Simulation summary

Task: estimate the PET-MAD-S 1.6 (machine-learned potential) result for MgCO3 in P321 (-1% uniaxial strain along [0001]).
Answer: volume 9.4 Å³ per atom
Experimentally, unstrained MgCO3 (R-3c) has a volume of 9.30 Å³/atom (diffraction).

Task: estimate the LDA result for Cd2YPO6 in R-3.
Answer: volume 10.9 Å³ per atom

Q: What does LDA give for 4H-Ge in P63/mmc (-1.6% uniaxial strain along [11-20])?
A: The volume is 22.4 Å³ per atom.
As measured, unstrained Ge (Fd-3m) has a volume of 22.64 Å³/atom (298 K, diffraction).

Q: What does PBEsol give for PbCd3S4 in I-42m?
A: The volume is 26.9 Å³ per atom.